Computed values

## SnMoSe4, two-dimensional crystal, in the VSnSe4 lattice
hybrid DFT (HSE06) results
calculated energy band gap: 0.00 eV

## CuLaOS (P4/nmm), +1% (110) biaxial strain
PW91 results
calculated energy band gap: 1.77 eV
measured: unstrained CuLaOS (ZrCuSiAs type, P4/nmm): band gap 3.1 eV

## β-HGaO2 (Pmn21)
DFT (r2SCAN) results
calculated energy band gap: 4.09 eV
measured: HGaO2 (Pnma): band gap 4.9 eV (nanostructure, UV-vis absorption)

## ordered Sn0.5Ge0.5O2 (Cmmm), +2.4% axial strain along [010] at fixed cross-section
GW (G₀W₀@PBE) results
calculated energy band gap: 2.44 eV

## ordered Mg0.5Cd0.5Te (P-4m2), ε_[001] = -1.2%, uniaxial
PBE+D3(BJ) results
calculated energy band gap: 1.62 eV

## Ga2SrSe4 (Cccm)
DFT (PBEsol) results
calculated energy band gap: 1.71 eV

## AuInAs2 (P4/mmm)
DFT (PBE) results
calculated energy band gap: 0.00 eV

## Zn2CdMg2Te5 (Imm2), -0.75% (010) biaxial strain
DFT (PBEsol) results
calculated energy band gap: 1.42 eV